| Compound | Symmetry | System | Method | Remark | Result | measured |
|---|---|---|---|---|---|---|
| ordered Rb0.8K0.2H | No. 166 | neutral vacant H site (VH) (site 2 of 3), 40 atoms per supercell, pure elements as reference | r2SCAN meta-GGA | - | energy of formation 1.01 eV | - |
| Ca4S3OCl4 | No. 5 | - | rev-vdW-DF2 | - | volume 22.4 Å^3/atom | - |
| KZn4P3 | No. 166 | S on the P site (SP) (6-fold site), 1-in-12 replacement | r²SCAN+D3(BJ)-ATM | - | calculated largest energy gap near the Fermi level 0.350 eV; calculated E_LUMO − E_HOMO 0.000 eV | - |
| LaZr2Ir2 | No. 139 | - | PET-OMAD-S (machine-learned potential) | - | elastic stiffness c44 14.62 GPa; polycrystalline Poisson's ratio ν (Hill average) 0.395; longitudinal acoustic velocity (polycrystalline average) 4.025 km s⁻¹; polycrystalline shear wave velocity 1.680 km s⁻¹; elastic Debye temperature θ_D 201.1 K | - |
| SiSTe | No. 14 | ultrathin sheet, 1 ML | rev-vdW-DF2 | - | valence band maximum below the vacuum level 5.70 eV | - |
| Na2GeSe3 | P21/c | P substituting for Se (site 2 of 3), 1 in 12 | HSE06 hybrid DFT | - | calculated largest energy gap near the Fermi level 1.383 eV; calculated E_LUMO − E_HOMO 1.383 eV; cell spin magnetic moment 1 Bohr magnetons; largest single-site spin moment (m_max) 0.421 Bohr magnetons | undoped Na2GeSe3 (P21/c): band gap = 2.6 eV (absorption edge in optical transmission) |
| Pd9AgSn2 | No. 123 | - | r²SCAN+rVV10 | - | DOS near E_F (about ±0.4 eV) 0.707 states/eV per atom | - |
| ZrPtS3Te | No. 156 | - | r²SCAN+rVV10 | - | ΔH_f -1.12 eV/atom | - |
| Ti3HfCN3 | No. 221 | neutral N interstitial (N_i), 32 atoms per supercell, pure elements as reference | BEEF-vdW | doubtful: it includes the strain energy of another functional's geometry | energy of formation 3.22 eV | - |
| ZrGe3 | No. 63 | (0 0 1) surface plane, 5.7 Å thick film | r2SCAN meta-GGA | - | electron work function 4.46 eV | - |
| HfPt4S2Se8 | No. 8 | ultrathin sheet, 2-layer-thick film | r²SCAN+D3(BJ) | - | calculated band gap E_g 0.63 eV | - |
| Ti3WAl2C2 | P3m1 | - | mBEEF | - | DOS near E_F (about ±0.4 eV) 0.373 states/eV per atom | - |